Simulation summary

crystal	symmetry	case	functional	remark	IP [eV]	experiment
rock-salt SnSe	Fm-3m	(110) surface, 12.6 Å film	DFT-LDA	-	4.7	SnSe (orthorhombic (GeS-type, Pnma)): ionisation energy 4.92 eV ((100) face, XPS secondary cut-off)
Mg2CdS2Se	Cmc2_1	(100) surface, 6.2 Å thick	DFT-LDA	-	6.1	-
AgGaS2 (silver gallium disulfide)	Pmn2_1	(010) surface, 15.8 Å thick	r²SCAN+D3(BJ)	-	5.3	-
InSnBr3	R3c	(11-20) surface, 4.0 Å thick	HSE06 hybrid DFT	-	6.2	-
CaNi2O5	Pmmn	(100) surface, 3.6 Å thick	r²SCAN+rVV10	-	5.5	-
MgCd2Hg2Se5	I-4m2	(100) surface, 8.6 Å thick	r2SCAN meta-GGA	-	5.8	-
LiMnF4	P2_1/c	(010) surface, 7.0 Å thick	LDA+U	-	8.3	-
BiInO3 (bismuth indate)	Pna2_1	(010) surface, 11.3 Å thick	HLE16	-	7.0	-
RbPbTlBr6	P312	(11-20) surface, 7.5 Å thick	mBEEF	-	7.2	-
NaAuC2	P4/mmm	(110) surface, 13.1 Å thick	r2SCAN meta-GGA	-	5.6	-
PbCdI4	C2/m	two-dimensional structure, 1-layer	vdW-DF-cx	-	6.1	-
Cd4HgSe5	R3m	(11-20) surface, 8.6 Å thick	MGGAC	-	6.3	-
Bi3PS3	P2_1/m	(010) surface, 8.1 Å thick	N12-SX	-	5.2	-
σ-dinickel diphosphate	-	(010) surface, 14.7 Å thick	r2SCAN meta-GGA	not the ground state	7.1	-
HgIn4As4Se	R3m	(11-20) surface, 4.3 Å thick	r2SCAN meta-GGA	-	5.5	-
NpCl3 (neptunium(III) chloride)	P6_3/m	(0001) surface, 6.3 Å thick	r2SCAN meta-GGA	-	4.8	-
SrZn2As2	I4/mmm	(100) surface, 8.0 Å thick	r2SCAN meta-GGA	-	4.0	-
WMoS3Te	Pm	two-dimensional structure, 2-layer stack	r²SCAN+D3(BJ)	-	5.9	-
CaSn2S5	Pmmn	two-dimensional structure, 1-layer	r²SCAN+rVV10	-	6.5	-
Ga5NP3As	R3m	(11-20) surface, 5.6 Å thick	r²SCAN+D3(BJ)	-	5.4	-
AgAlTe2 (silver aluminum ditelluride)	-	(010) surface slab, thickness ≈ 9 Å, indexed as {110} in the underlying cubic cell, S substituted for the outermost Te	DFT (PBEsol)	-	5.8	-
GaAlP2	R-3m	(11-20) surface, 9.6 Å film	r²SCAN+rVV10	-	5.4	-
YCuO3	Pnma	(100) surface, 9.3 Å thick	PBEsol+U	-	5.8	-
InGaSTe	-	two-dimensional structure	HSE06 hybrid DFT	doubtful	5.6	-
CoAsO4	Imma	(110) surface, 10.0 Å thick	DFT (PBEsol)	-	6.0	-
NaICl2	P6_3/mmc	(11-20) surface, 10.9 Å thick	MS0	-	6.2	-
Cs2TeI4	I4/mmm	(101) surface, 12.9 Å film	r2SCAN meta-GGA	-	5.2	-
RuTlTeO6	P312	(11-20) surface, 10.5 Å thick	r2SCAN meta-GGA	-	6.0	-
Cs2RbScF6	-	(110) surface slab, thickness: approx. 13 Å, indexing: ordered cell	r2SCAN meta-GGA	-	7.5	-
CaAgAsO4	I-4	(100) surface, 11.1 Å thick	DFT (PBEsol)	-	5.8	-
orthorhombic lanthanum yttriate	-	(001) surface, 8.8 Å thick	r²SCAN+D3(BJ)-ATM	-	5.3	-
LuOBr (lutetium oxide bromide)	R-3m	two-dimensional structure, 2-layer stack	r²SCAN+D4	-	7.5	-